| formula | space group | system | functional | remark | result | experiment |
|---|---|---|---|---|---|---|
| Li2BeSi | F-43m | - | PBEsol on HSE06 bands+SOC | - | direction-averaged μ_e at 300 K 289.6 cm² V⁻¹ s⁻¹ | - |
| TiPtSi | F-43m | - | PBEsol on HSE06 bands+SOC | - | direction-averaged μ_e at 300 K 236.0 cm² V⁻¹ s⁻¹; electron mobility (strain-plane average, 300 K) 236.0 cm² V⁻¹ s⁻¹; electron mobility perpendicular to the strained plane at 300 K 236.0 cm² V⁻¹ s⁻¹; 300 K hole mobility μ_p, avg. over crystal directions 64.51 cm² V⁻¹ s⁻¹; hole mobility at 300 K averaged over directions in the strained plane 64.51 cm² V⁻¹ s⁻¹; out-of-plane hole mobility at 300 K (normal to the strain plane) 64.51 cm² V⁻¹ s⁻¹ | - |
| GeSiN2O | Cm, no. 8 | +1.5% biaxial strain in the (001) plane | PBEsol on HSE06 bands+SOC | - | direction-averaged μ_e at 300 K 209.1 cm² V⁻¹ s⁻¹; electron mobility (strain-plane average, 300 K) 202.0 cm² V⁻¹ s⁻¹; electron mobility perpendicular to the strained plane at 300 K 223.2 cm² V⁻¹ s⁻¹ | - |
| lead hafnate | R3m, no. 160 | - | PBEsol on HSE06 bands+SOC | - | direction-averaged μ_e at 300 K 72.02 cm² V⁻¹ s⁻¹; electron mobility perpendicular to the c axis at 300 K 71.34 cm² V⁻¹ s⁻¹; 300 K electron mobility along the crystallographic c-axis 73.37 cm² V⁻¹ s⁻¹; electron mobility (strain-plane average, 300 K) 71.34 cm² V⁻¹ s⁻¹; electron mobility perpendicular to the strained plane at 300 K 73.37 cm² V⁻¹ s⁻¹ | - |
| ZrSSe | P3m1, no. 156 | - | PBEsol on HSE06 bands+SOC | - | direction-averaged μ_e at 300 K 30.52 cm² V⁻¹ s⁻¹; electron mobility perpendicular to the c axis at 300 K 37.92 cm² V⁻¹ s⁻¹; 300 K electron mobility along the crystallographic c-axis 15.71 cm² V⁻¹ s⁻¹; electron mobility (strain-plane average, 300 K) 37.92 cm² V⁻¹ s⁻¹; electron mobility perpendicular to the strained plane at 300 K 15.71 cm² V⁻¹ s⁻¹; 300 K hole mobility μ_p, avg. over crystal directions 70.18 cm² V⁻¹ s⁻¹ | - |
| MgZn3O4 | Cmmm | -1.2% uniaxial strain along [100] | PBEsol on HSE06 bands+SOC | - | direction-averaged μ_e at 300 K 299.3 cm² V⁻¹ s⁻¹; electron mobility along the stress direction at 300 K 303.8 cm² V⁻¹ s⁻¹; mean electron mobility transverse to the applied stress at 300 K 297.1 cm² V⁻¹ s⁻¹ | - |
| Sc3InN4 | Cmmm | +3% biaxial strain in the (001) plane | PBEsol on HSE06 bands+SOC | - | direction-averaged μ_e at 300 K 288.6 cm² V⁻¹ s⁻¹; electron mobility (strain-plane average, 300 K) 231.7 cm² V⁻¹ s⁻¹; electron mobility perpendicular to the strained plane at 300 K 402.3 cm² V⁻¹ s⁻¹; 300 K hole mobility μ_p, avg. over crystal directions 158.2 cm² V⁻¹ s⁻¹; hole mobility at 300 K averaged over directions in the strained plane 82.69 cm² V⁻¹ s⁻¹; out-of-plane hole mobility at 300 K (normal to the strain plane) 309.2 cm² V⁻¹ s⁻¹ | - |
| In2ScYN4 | P2/m, no. 10 | +1.2% biaxial strain in the (001) plane | PBEsol on HSE06 bands+SOC | - | direction-averaged μ_e at 300 K 673.3 cm² V⁻¹ s⁻¹; electron mobility (strain-plane average, 300 K) 678.1 cm² V⁻¹ s⁻¹; electron mobility perpendicular to the strained plane at 300 K 663.5 cm² V⁻¹ s⁻¹; 300 K hole mobility μ_p, avg. over crystal directions 92.47 cm² V⁻¹ s⁻¹; hole mobility at 300 K averaged over directions in the strained plane 76.17 cm² V⁻¹ s⁻¹; out-of-plane hole mobility at 300 K (normal to the strain plane) 125.1 cm² V⁻¹ s⁻¹ | - |
| wurtzite CdSe | P63mc | at 2 GPa | PBEsol on HSE06 bands+SOC | - | direction-averaged μ_e at 300 K 741.8 cm² V⁻¹ s⁻¹; electron mobility perpendicular to the c axis at 300 K 745.2 cm² V⁻¹ s⁻¹; 300 K electron mobility along the crystallographic c-axis 734.9 cm² V⁻¹ s⁻¹; 300 K hole mobility μ_p, avg. over crystal directions 44.23 cm² V⁻¹ s⁻¹; μ_h in the basal plane at 300 K 48.19 cm² V⁻¹ s⁻¹; hole mobility along the c axis at 300 K 36.32 cm² V⁻¹ s⁻¹ | CdSe (P63mc) at ambient pressure: electron mobility 720 cm²/(V s) (300 K, drift mobility), electron mobility 660 cm²/(V s) (300 K), hole mobility 40 cm²/(V s) (300 K, Hall mobility, Hall effect); CdSe (hexagonal (α), P63mc) at ambient pressure: electron mobility 650 cm²/(V s), hole mobility 75 cm²/(V s) |
| Al3P2As | I-4m2 | - | PBEsol on HSE06 bands+SOC | - | direction-averaged μ_e at 300 K 514.3 cm² V⁻¹ s⁻¹; electron mobility perpendicular to the c axis at 300 K 507.6 cm² V⁻¹ s⁻¹; 300 K electron mobility along the crystallographic c-axis 527.7 cm² V⁻¹ s⁻¹; 300 K hole mobility μ_p, avg. over crystal directions 150.6 cm² V⁻¹ s⁻¹; μ_h in the basal plane at 300 K 159.0 cm² V⁻¹ s⁻¹; hole mobility along the c axis at 300 K 133.8 cm² V⁻¹ s⁻¹ | - |
| InSnAsSe | P3m1, no. 156 | - | PBEsol on HSE06 bands+SOC | - | direction-averaged μ_e at 300 K 2895 cm² V⁻¹ s⁻¹; electron mobility perpendicular to the c axis at 300 K 2164 cm² V⁻¹ s⁻¹; 300 K electron mobility along the crystallographic c-axis 4358 cm² V⁻¹ s⁻¹; 300 K hole mobility μ_p, avg. over crystal directions 493.3 cm² V⁻¹ s⁻¹; μ_h in the basal plane at 300 K 210.3 cm² V⁻¹ s⁻¹; hole mobility along the c axis at 300 K 1059 cm² V⁻¹ s⁻¹ | - |
| PdTiGe | F-43m, no. 216 | +0.75% biaxial strain in the (110) plane | PBEsol on HSE06 bands+SOC | - | direction-averaged μ_e at 300 K 102.0 cm² V⁻¹ s⁻¹; electron mobility (strain-plane average, 300 K) 105.0 cm² V⁻¹ s⁻¹; electron mobility perpendicular to the strained plane at 300 K 95.94 cm² V⁻¹ s⁻¹; 300 K hole mobility μ_p, avg. over crystal directions 93.41 cm² V⁻¹ s⁻¹; hole mobility at 300 K averaged over directions in the strained plane 64.96 cm² V⁻¹ s⁻¹; out-of-plane hole mobility at 300 K (normal to the strain plane) 150.3 cm² V⁻¹ s⁻¹ | - |
| ordered Si0.5Ge0.25Sn0.25 | Fmm2, no. 42 | - | PBEsol on HSE06 bands+SOC | - | direction-averaged μ_e at 300 K 4491 cm² V⁻¹ s⁻¹; electron mobility along the stress direction at 300 K 6450 cm² V⁻¹ s⁻¹; mean electron mobility transverse to the applied stress at 300 K 3512 cm² V⁻¹ s⁻¹; 300 K hole mobility μ_p, avg. over crystal directions 2746 cm² V⁻¹ s⁻¹; hole mobility parallel to the applied stress at 300 K 1914 cm² V⁻¹ s⁻¹; 300 K mobility of holes averaged over directions perpendicular to the stress 3162 cm² V⁻¹ s⁻¹ | - |
| ordered Sc0.25In0.25Al0.5N | P2/m, no. 10 | -1% biaxial strain in the (001) plane | PBEsol on HSE06 bands+SOC | - | direction-averaged μ_e at 300 K 139.6 cm² V⁻¹ s⁻¹; electron mobility (strain-plane average, 300 K) 136.5 cm² V⁻¹ s⁻¹; electron mobility perpendicular to the strained plane at 300 K 145.9 cm² V⁻¹ s⁻¹ | - |
| B4P2AsSb | Amm2, no. 38 | at 10 GPa | PBEsol on HSE06 bands+SOC | doubtful | direction-averaged μ_e at 300 K 800.6 cm² V⁻¹ s⁻¹; 300 K hole mobility μ_p, avg. over crystal directions 2485 cm² V⁻¹ s⁻¹ | - |
| PdBa2Se | R-3m, no. 166 | - | PBEsol on HSE06 bands+SOC | - | direction-averaged μ_e at 300 K 100.3 cm² V⁻¹ s⁻¹; electron mobility perpendicular to the c axis at 300 K 105.8 cm² V⁻¹ s⁻¹; 300 K electron mobility along the crystallographic c-axis 89.37 cm² V⁻¹ s⁻¹ | - |
| AuCa2As | R3m, no. 160 | - | PBEsol on HSE06 bands+SOC | - | direction-averaged μ_e at 300 K 140.6 cm² V⁻¹ s⁻¹; electron mobility perpendicular to the c axis at 300 K 130.5 cm² V⁻¹ s⁻¹; 300 K electron mobility along the crystallographic c-axis 160.7 cm² V⁻¹ s⁻¹; 300 K hole mobility μ_p, avg. over crystal directions 17.39 cm² V⁻¹ s⁻¹; μ_h in the basal plane at 300 K 6.680 cm² V⁻¹ s⁻¹; hole mobility along the c axis at 300 K 38.81 cm² V⁻¹ s⁻¹ | - |
| GeSi2 | I41/amd, no. 141 | +0.8% biaxial strain in the (001) plane | PBEsol on HSE06 bands+SOC | - | direction-averaged μ_e at 300 K 1388 cm² V⁻¹ s⁻¹; electron mobility (strain-plane average, 300 K) 2021 cm² V⁻¹ s⁻¹; electron mobility perpendicular to the strained plane at 300 K 120.5 cm² V⁻¹ s⁻¹; 300 K hole mobility μ_p, avg. over crystal directions 2385 cm² V⁻¹ s⁻¹; hole mobility at 300 K averaged over directions in the strained plane 2279 cm² V⁻¹ s⁻¹; out-of-plane hole mobility at 300 K (normal to the strain plane) 2599 cm² V⁻¹ s⁻¹ | - |
| MgCdO2 | R-3m | - | PBEsol on HSE06 bands+SOC | - | direction-averaged μ_e at 300 K 295.8 cm² V⁻¹ s⁻¹; electron mobility perpendicular to the c axis at 300 K 274.5 cm² V⁻¹ s⁻¹; 300 K electron mobility along the crystallographic c-axis 338.4 cm² V⁻¹ s⁻¹ | - |
| tellurium trioxide | R-3c, no. 167 | -1.2% biaxial strain in the (0001) plane | PBEsol on HSE06 bands+SOC | - | direction-averaged μ_e at 300 K 109.6 cm² V⁻¹ s⁻¹; electron mobility (strain-plane average, 300 K) 99.01 cm² V⁻¹ s⁻¹; electron mobility perpendicular to the strained plane at 300 K 130.7 cm² V⁻¹ s⁻¹ | - |
| LiK2P | R3m, no. 160 | - | PBEsol on HSE06 bands+SOC | - | direction-averaged μ_e at 300 K 168.9 cm² V⁻¹ s⁻¹; electron mobility perpendicular to the c axis at 300 K 167.6 cm² V⁻¹ s⁻¹; 300 K electron mobility along the crystallographic c-axis 171.5 cm² V⁻¹ s⁻¹ | - |
| gallium(II) sulfide | R-3m, no. 166 | - | PBEsol on HSE06 bands+SOC | doubtful: differences from other cells or methods may come from unequal k-meshes, smearings or other settings | direction-averaged μ_e at 300 K 80.37 cm² V⁻¹ s⁻¹; electron mobility perpendicular to the c axis at 300 K 71.19 cm² V⁻¹ s⁻¹; 300 K electron mobility along the crystallographic c-axis 98.72 cm² V⁻¹ s⁻¹; 300 K hole mobility μ_p, avg. over crystal directions 77.45 cm² V⁻¹ s⁻¹; μ_h in the basal plane at 300 K 23.09 cm² V⁻¹ s⁻¹; hole mobility along the c axis at 300 K 186.2 cm² V⁻¹ s⁻¹ | GaS (P63/mmc): electron mobility 12 cm²/(V s) (Hall mobility), hole mobility 5 cm²/(V s) (single crystal, 298 K, Hall mobility, p-type, under illumination, photo-Hall effect) |
| Se2S | C2 | +1.2% biaxial strain in the (010) plane | PBEsol on HSE06 bands+SOC | - | direction-averaged μ_e at 300 K 115.5 cm² V⁻¹ s⁻¹; electron mobility (strain-plane average, 300 K) 136.7 cm² V⁻¹ s⁻¹; electron mobility perpendicular to the strained plane at 300 K 73.12 cm² V⁻¹ s⁻¹; 300 K hole mobility μ_p, avg. over crystal directions 36.22 cm² V⁻¹ s⁻¹; hole mobility at 300 K averaged over directions in the strained plane 42.31 cm² V⁻¹ s⁻¹; out-of-plane hole mobility at 300 K (normal to the strain plane) 24.02 cm² V⁻¹ s⁻¹ | - |
| ZnGaAsS | R3m | +2.25% biaxial strain in the (0001) plane | PBEsol on HSE06 bands+SOC | - | direction-averaged μ_e at 300 K 1318 cm² V⁻¹ s⁻¹; electron mobility (strain-plane average, 300 K) 1386 cm² V⁻¹ s⁻¹; electron mobility perpendicular to the strained plane at 300 K 1180 cm² V⁻¹ s⁻¹; 300 K hole mobility μ_p, avg. over crystal directions 238.5 cm² V⁻¹ s⁻¹; hole mobility at 300 K averaged over directions in the strained plane 331.4 cm² V⁻¹ s⁻¹; out-of-plane hole mobility at 300 K (normal to the strain plane) 52.60 cm² V⁻¹ s⁻¹ | - |